First-principles data

Compound  Space group  System  Functional  Result  observed
HfTaZr<sub>2</sub>Fe<sub>8</sub>  P3m1, #156  -  PET-OMat-S (machine-learned potential)  E<sub>form</sub> -0.25 eV atom⁻¹  -
CdV2O6  C2/m  (010) surface, 7.2 Å film  HSE06  theoretical E<sub>gap</sub> 4.31 eV  -
BaSrHf2O6  Fm-3m  -  PBE  theoretical E<sub>gap</sub> 3.63 eV  -
BaCdPF  P4/nmm, #129  (1 0 0) facet, slab thickness = 6.6 Å  PBE  E<sub>vac</sub> − E<sub>VBM</sub> 3.74 eV  -
GaSb  -  (1 1 0) facet, slab thickness = 6.5 Å  HSE06  conduction band minimum below the vacuum level 4.54 eV  electron affinity = 4.06 eV (single crystal, (110) face, photoelectric threshold minus gap)
GaAlAsSb  R3m, #160  -  PBEsol  mean atomic volume 25.7 Å³ per atom  -
Ga<sub>3</sub>Te<sub>2</sub>Se  Cm, #8  sheet, 2L  HSE06@PBE  theoretical lowest direct band-gap energy E<sub>dir</sub> 1.974 eV  Ga3Te2Se (alloy, C2/m): band gap = 1.78 eV (nanostructure, room-temperature photoluminescence)
Cd6Zn4S6Te3Se  P1  -  Stillinger-Weber (force field)  transverse sound velocity v<sub>t</sub> of the polycrystalline aggregate 2.465 km s⁻¹; Debye temperature from elastic constants 278.6 K  -